Computed values

formula  symmetry  lab value  functional  remark  result
α-Bi<sub>2</sub>O<sub>3</sub>  -  density 9.37 g/cm³ (α (bismite), calculated from unit cell, X-ray density), cohesive energy 1735.6 kJ/mol (298 K, enthalpy of atomisation at 298.15 K)  r2SCAN meta-GGA  -  theoretical density 9.27 g/cc; decomposition energy ΔE<sub>d</sub> (compound minus competing phases) -44 meV per atom; energy of cohesion 3.90 eV atom⁻¹
ScHf<sub>2</sub>TiFe<sub>4</sub>Sn<sub>4</sub>  Pm  -  r2SCAN meta-GGA  -  theoretical density 8.74 g/cc; decomposition energy ΔE<sub>d</sub> (compound minus competing phases) 95 meV per atom; energy of cohesion 4.65 eV atom⁻¹; density of states at the Fermi level 0.36 per eV per atom
MgAuInS<sub>2</sub>  P2<sub>1</sub>/m  -  r2SCAN+rVV10  -  formation energy from the elements -0.91 eV atom⁻¹
SrV2O4Se2  C2/m  -  r2SCAN meta-GGA  -  maximum on-site magnetic moment 0.71 Bohr magnetons; saturation magnetisation μ_0M_s 0.00 T; min(E<sub>non</sub>-FM) − E<sub>FM</sub> -4 meV per magnetic atom
LiMnSi<sub>2</sub>B<sub>12</sub>  Pnma  -  r2SCAN meta-GGA  -  formation energy from the elements -0.09 eV atom⁻¹
Mn<sub>2</sub>IrPtAlSi  P2<sub>1</sub>/m  -  r2SCAN meta-GGA  -  net spin moment 1.32 μB/atom
SiO<sub>2</sub>  I-42d  SiO2 (quartz, P3121): band gap 9.0 eV (approximate)  an optimally tuned hybrid  -  theoretical band gap E<sub>g</sub> 10.37 eV
CuFeO<sub>2</sub>  Pmc2<sub>1</sub>  CuFeO2 (delafossite, rhombohedral, R-3m): saturation moment per atom 1.25 μB (powder, in a saturating field, 8 K, pulsed-field magnetization)  HSE06 hybrid DFT  -  net spin moment 0.00 μB/atom
NdInVN<sub>3</sub>  P2<sub>1</sub>/c  -  r2SCAN meta-GGA  4f moments left out  net spin moment 0.00 μB/atom
NbFeNiAs  P4<sub>2</sub>/mmc  -  r2SCAN+rVV10  -  formation energy from the elements -0.23 eV atom⁻¹
triclinic ErH2(BH4)  P-1, triclinic  -  r2SCAN+rVV10  -  formation energy from the elements -0.42 eV atom⁻¹
InAlS<sub>3</sub>  P6<sub>1</sub>  -  r2SCAN meta-GGA  -  theoretical density 3.32 g/cc; decomposition energy ΔE<sub>d</sub> (compound minus competing phases) -11 meV per atom; energy of cohesion 3.99 eV atom⁻¹